DFT results

| formula | space group | case | experiment | functional | remark | result |
|---|---|---|---|---|---|---|
| Sr2PtH4 | I4/mmm | +2% biaxial strain in the (001) plane, other dimensions held | - | optB88-vdW | without LO-TO splitting | highest optical phonon frequency at Γ 1978 cm^-1 |
| SnAg₂Sb | R3m | - | - | vdW-DF-cx | - | density of states N(E) averaged over approximately E_F ± 0.2 eV 0.408 states/eV per atom; mean Fermi speed 8.372 10⁵ m/s |
| ordered AlP₀.₆As₀.₄ | I-4m2 | - | - | PBEsol | - | single-crystal elastic constant C13 61.36 GPa; single-crystal elastic constant C33 119.1 GPa; single-crystal elastic constant C44 56.06 GPa; Poisson's ratio (Hill) 0.273; Vickers hardness (empirical model) 6.520 GPa; longitudinal sound speed in the polycrystalline material 6.875 km/s |
| ordered In₀.₂₅Ga₀.₇₅P₀.₂₅Sb₀.₅As₀.₂₅ | Pmm2 | uniaxial [001] strain of -3% | - | M06-SX | - | calculated energy band gap 0.7 eV |
| B₆N₅P | Pmm2 | - | - | PBEsol | - | Hill shear modulus 301.4 GPa; Hill Young's modulus E_H 687.9 GPa; Poisson's ratio (Hill) 0.141; Vickers hardness (empirical model) 45.51 GPa; longitudinal sound speed in the polycrystalline material 14.54 km/s; isotropic aggregate V_S 9.399 km/s |
| CuInO₂ (copper indium oxide) | R-3m | at the lattice parameters of CuTlO₂ | unstrained CuInO2 (3-layer polytype, R-3m): highest zone-centre phonon = 678 cm⁻¹ (powder, Raman) | r2SCAN | without LO-TO splitting | highest optical phonon frequency at Γ 586 cm^-1 |
| RuNiZr₄ | I422 | - | - | PBEsol | - | lowest zone-center optical phonon frequency (negative if imaginary) 45.04 cm^-1 |
| ZrHfCN | Pmma | - | - | PBEsol | - | density of states N(E) averaged over approximately E_F ± 0.2 eV 0.397 states/eV per atom; Hill shear modulus 149.4 GPa; Hill Young's modulus E_H 374.7 GPa; Poisson's ratio (Hill) 0.254; longitudinal sound speed in the polycrystalline material 6.662 km/s; isotropic aggregate V_S 3.824 km/s |
| omega-titanium | - | uniaxial [0001] strain of +1.5% | - | LDA | - | density of states N(E) averaged over approximately E_F ± 0.2 eV 1.049 states/eV per atom; mean Fermi speed 2.311 10⁵ m/s; energy difference ΔE with respect to the unstrained lattice 2.427 meV atom⁻¹; uniaxial normal stress (compression negative) 3.368 GPa |
| Ca2SnSiAs4 | I-4 | - | - | PBEsol | - | lowest zone-center optical phonon frequency (negative if imaginary) 36.64 cm^-1 |
| CdSiN₂ | I-42d | external pressure of 20 GPa | - | HISS+SOC | - | calculated smallest direct gap 4.949 eV |
| monoclinic zirconium molybdate | C2/c | +2% [100] uniaxial strain, lateral dimensions fixed | - | GW (G0W0@r²SCAN) | - | calculated energy band gap 4.5 eV |
| BaTa₂O₆ (barium metatantalate) | P-31m | - | - | TASK | doubtful | electron effective mass 6.04 m_e |
| SnPb₂Se₂Te | P-3m1 | (10-10) in-plane biaxial strain of +4.5%, no out-of-plane cell relaxation | - | r²SCAN+SOC | - | energy difference ΔE with respect to the unstrained lattice 38.01 meV atom⁻¹; mean in-plane stress (negative in compression) 4.027 GPa |
| HgSrAsH | P3m1 | - | - | MACE-MPA-0+D3(BJ) (machine-learned potential) | - | lowest zone-center optical phonon frequency (negative if imaginary) 97.80 cm^-1 |
| Al₃In₃P₅As | Cm | - | - | PET-OMat-S (machine-learned potential) | - | volume 24 Å3/atom |
| NiMo₃ | Pm-3n | - | - | PET-OMat-S (machine-learned potential) | - | lowest zone-center optical phonon frequency (negative if imaginary) 105.5 cm^-1 |
| HfPb₂Se₄ | I4/mmm | - | - | MVS | - | hole eff. mass (directional harmonic avg.) 0.200 m_e |
| ZnPbRb₂F₆ | Fm-3m | - | - | r2SCAN | - | heat of formation -2.8 eV atom⁻¹ |
| ordered BeS₀.₅Se₀.₅ | P-4m2 | - | - | r2SCAN | - | lowest zone-center optical phonon frequency (negative if imaginary) 192.6 cm^-1; average lattice thermal conductivity at 300 K 78.48 W m-1 K-1; in-plane (⊥ c) lattice thermal conductivity at 300 K 86.12 W m-1 K-1; lattice thermal conductivity κ_L along c at 300 K 63.20 W m-1 K-1; κ_l,avg (300 K, no isotope scattering) 100.3 W m-1 K-1 |
| CuSiO₃ (copper metasilicate) | Pmma | - | - | rVV10 | not the ground state; without LO-TO splitting | highest optical phonon frequency at Γ 1020 cm^-1 |
| Cu3TaSSe3 | R3m | - | - | rSCAN | - | calculated smallest direct gap 2.275 eV |
| PbCa₄O₅ | I4/m | - | - | r2SCAN | doubtful | hole eff. mass (directional harmonic avg.) 0.488 m_e |
| ScGa3O6 | P-6m2 | - | - | HSE06 | - | cell length a 3.235 Å; unit cell dimension c 12.04 Å; mass density 5.328 g/cm3; ⟨d_NN⟩ 1.981 Å |